DFT results

formula & symmetry & case & measured & method & remark & result \\
\hline
Cs$_2$HgBiF$_6$ & Fm$\bar{3}$m & - & - & WC & - & density of states at the Fermi energy 0.348 states/eV per atom \\
NiZnGe$_2$ & P$\bar{3}$m1 & at the lattice parameters of NiZnSn$_2$ & - & TPSS & - & density of states at the Fermi energy 0.465 states/eV per atom; average Fermi velocity 6.777 10⁵ m/s \\
La$_2$CoTiO$_6$ & Fm$\bar{3}$m & - & La2CoTiO6 (P21/c): ordered moment 2.88 μB (for Co, 1.5 K, neutron powder diffraction) & LDA (VWN) & - & density of states at the Fermi energy 0.217 states/eV per atom; spin polarisation of the electronic states near the Fermi level 99.80 %; largest local magnetic moment (spin contribution) 0.865 Bohr magnetons \\
TiTa & Pm$\bar{3}$m & - & - & revPBE & - & density of states at the Fermi energy 2.099 states/eV per atom; average Fermi velocity 3.650 10⁵ m/s \\
WMo & Cmmm & under biaxial strain of -1% in the (100) plane & - & vdW-DF-cx & - & density of states at the Fermi energy 0.535 states/eV per atom; average Fermi velocity 8.231 10⁵ m/s \\
FeNbSe4 & Cm & - & - & PBE+D3(BJ) & - & density of states at the Fermi energy 0.321 states/eV per atom \\
HfZr$_3$N$_4$ & P4/mmm & under biaxial strain of +2.4% in the (001) plane & - & r²SCAN+rVV10 & - & density of states at the Fermi energy 0.315 states/eV per atom \\
PdPtGeSi & Pm & under biaxial strain of -1.5% in the (100) plane & - & GGA-PBE & - & density of states at the Fermi energy 0.265 states/eV per atom; total energy per atom referenced to zero strain 4.442 meV atom⁻¹; average in-plane stress (σ$_{xx}$ + σ$_{yy}$)/2 (tensile > 0) -3.091 GPa \\
Sn$_4$CuAu$_3$ & P$\bar{3}$m1 & (0001) biaxial strain, ε$_∥$ = +2%, ε$_⊥$ = 0 & - & AM05 & - & density of states at the Fermi energy 0.344 states/eV per atom; total energy per atom referenced to zero strain 9.828 meV atom⁻¹; average in-plane stress (σ$_{xx}$ + σ$_{yy}$)/2 (tensile > 0) 3.351 GPa \\
WC$_2$ & P6$_2$22 & - & - & GGA-PBE & - & density of states at the Fermi energy 0.323 states/eV per atom \\
NbN & Fm-3m & - & - & GGA-PBE & doubtful & density of states at the Fermi energy 0.521 states/eV per atom; average Fermi velocity 7.693 10⁵ m/s \\
Ti$_2$Fe$_4$SnC & P4/mmm & under biaxial strain of -2.4% in the (100) plane & - & GGA-PBE & - & density of states at the Fermi energy 0.122 states/eV per atom \\